Within DFT-PBEsol, GeSi2N4 [No. 11] is found to have a unit-cell edge length a of 7.744 Å, a lattice constant b of 2.966 Å, a lattice constant c of 7.775 Å, a D_calc of 3.955 g/cc, an average nearest-neighbour interatomic distance of 1.749 Å and a conventional unit-cell parameter β of 119.6 degrees. The (100) facet of Ag2Se (silver(I) selenide) [No. 63] (4.5 Å thick film) was studied in DFT (LDA), where its ionization potential (IP) equals 5.71 eV. Bi substituting for Sn (site 2 of 2) in MgZnSn2O6 [R3] (1 in 8) was studied in PBE+D3(BJ), where its total spin magnetic moment of the cell equals 0.926 μ_B and its max. atomic spin moment m_s equals 0.138 μ_B. Within DFT-PBE, a Ni_{Co} center (site 1 of 2) in LiCo2 [No. 194] (x_Ni = 12.5%) is found to have a DOS within ~0.4 eV of E_F of 1.019 states/eV per atom, a degree of spin polarisation around E_F of -62.10 %, a total spin magnetic moment of the cell of 11.15 μ_B and a max. atomic spin moment m_s of 1.691 μ_B. Within DFT-HSE06, P substituting for O (site 3 of 4) in TiV3O8 [P2/m] (6.25% P) is found to have a total spin magnetic moment of the cell of 11 μ_B and a max. atomic spin moment m_s of 1.583 μ_B. In experiments on Ga0.75Al0.25As (alloy, F-43m), the band gap is 1.81 eV (film, 300 K, direct, reflectivity). Sn substituting for Al in Ga3AlAs4 [I222] (under +0.5% of biaxial strain in the (100) plane, 1 in 4) was studied in DFT-PBEsol, where its theoretical largest energy gap near the Fermi level equals 0.446 eV and its theoretical HOMO-LUMO energy gap ΔE_HL equals 0.000 eV. Within DFT (LDA), the AgCu2Sn(001) surface [No. 63] (8.8 Å thick film) is found to have a DOS within ~0.2 eV of E_F of 0.295 states/eV per atom. An ultrathin sheet of ordered SnS0.5Se0.5 [No. 11] (1-layer) was studied in PBE+rVV10L, where its ionization potential (IP) equals 4.36 eV. Within DFT-PBEsol, a neutral Ti_{i} center in ordered Zr0.5Ti0.5O2 [No. 26] (24 atoms per supercell) is found to have a largest atomic shift in the host crystal of 0.308 Å. An ultrathin sheet of PtTe [No. 166] (3-layer stack) was studied in PBE+D3(BJ), where its vacuum work function equals 4.52 eV. InGa2As3 [I-4m2] was studied in PET-MAD-S 1.6 (machine-learned potential), where its cell volume per atom equals 24.6 Å³/atom. Within PET-OMat-S (machine-learned potential), Mn2FeCoPd2Ni10 [No. 139] is found to have a cell volume per atom of 11.8 Å³/atom. Within PBE+D3(BJ), HfSnS2Te2 [No. 6] is found to have a mean interlayer d-spacing of 6.376 Å. Within PBE+D3(BJ), an ultrathin sheet of TiSnSe4 [No. 12] (1-layer) is found to have a cleavage energy E_cl of 0.41 J m⁻². Measurements on bulk NiAs2 (β, rammelsbergite, marcasite type, Pnnm) find a band gap of 0.05 eV (ceramic, thermal gap, approximate, from data at 400-500 K, resistivity vs temperature). The (001) facet of rammelsbergite (nickel diarsenide) [No. 58] (8.9 Å thick film) was studied in r2SCAN+rVV10, where its theoretical energy gap equals 0.00 eV. Within DFT-PBE, a B_{C} center in Rb2PdC2 [No. 164] (doped at 1 in 12, biaxially strained by -0.75% in the (0001) plane) is found to have a max. atomic spin moment m_s of 0.256 μ_B. Experiment gives NbIrSi (Pnma) a volume of 14.76 Å³/atom (diffraction). Within DFT-PBEsol, NbIrSi [No. 62] is found to have a cell volume per atom of 14.6 Å³/atom. ordered CdSe0.75S0.25 [No. 215] was studied in SCAN, where its cell volume per atom equals 27.8 Å³/atom. Within PBE0@PBE, ordered Sn0.25Ge0.75O2 [No. 65] is found to have a theoretical largest energy gap near the Fermi level of 3.331 eV and a theoretical HOMO-LUMO energy gap ΔE_HL of 3.331 eV. The (11-20) surface of Hg2SeTe [R3m] (4.5 Å film) was studied in DFT-PBE, where its ionization potential (IP) equals 5.12 eV. Within HSE06@PBE, a (11-20)-oriented film of ordered Ga0.6Al0.4Sb (parent-cubic {110} orientation, thickness of about 9 Å, with replacement of the outermost antimony by bismuth) is found to have a theoretical energy gap of 1.01 eV. The (11-20) surface of Mo3CrN4 [P-6m2] (5.6 Å film) was studied in PET-OMat-S (machine-learned potential), where its E_surf equals 1.94 J m⁻². Within HSE03, the (110) facet of EuS (europium(II) sulfide) [No. 225] (12.1 Å thick film) is found to have a max. atomic spin moment m_s of 6.732 μ_B. An ultrathin sheet of PbSnSe2Te [No. 160] (2-layer stack) was studied in rev-vdW-DF2, where its DOS within ~0.2 eV of E_F equals 0.380 states/eV per atom. A neutral Zr vacancy in ε-ZrH2 [I4/mmm] (24-atom cell, H-rich) was studied in DFT-r2SCAN (remark: doubtful: the cell, or its vacuum, may be too small for this result), where its formation energy equals 0.92 eV. Within DFT-PBE, the PdNi(10-11) surface [No. 166] (9.3 Å thick film) is found to have an average nearest-neighbour interatomic distance of 2.499 Å, a slab thickness d between the centres of the outermost atoms of 8.641 Å and a minimum interatomic distance of 2.408 Å. Within DFT-r2SCAN, a neutral Se_{Te} center (next to 1 Ti and 2 Zr) in a sheet of ZrTiSe2Te2 (36 atoms per supercell) (remark: doubtful) is found to have a vacuum work function of 5.07 eV. TiCrO4 [No. 65] was studied in DFT-PBE, where its DOS within ~0.4 eV of E_F equals 0.316 states/eV per atom, its degree of spin polarisation around E_F equals 99.94 % and its max. atomic spin moment m_s equals 2.062 μ_B. A neutral Vac_{Ta} center (site 2 of 2) in Ta3VO8 [No. 65] (24-site supercell, all Δμ = 0 relative to the elemental phases) was studied in DFT-PBE, where its formation energy equals 2.90 eV. PbTa2SiC2Ge2 [No. 3] was studied in WC (remark: doubtful: it includes the strain energy of another functional's geometry), where its mixing energy relative to PbSi3C2Ge2 and PbTa3C2Ge2 in the Cmm2 structure equals -39.17 meV/atom. In experiments on MgO (Fm-3m), the volume is 9.34 Å³/atom (diffraction). Within SevenNet-l3i5 (machine-learned potential), MgO [Pm-3n] is found to have a cell volume per atom of 15.0 Å³/atom. the InGaAlAs3(010) surface [No. 44] (4.2 Å thick film) was studied in DFT-PBE, where its E_surf equals 0.45 J m⁻².